Simulation summary

Within HISS, ordered Y2Se1.5S0.5Te (C2, monoclinic) is found to have a computed band gap of 2.65 eV.
Within r2SCAN meta-GGA, CuCd2InSe4 (Cm, monoclinic) (+2% equibiaxial strain in (010), other strain components zero) is found to have a computed band gap of 0.00 eV. In experiments on unstrained CuCd2InSe4 (alloy, F-43m), the band gap is 1.05 eV.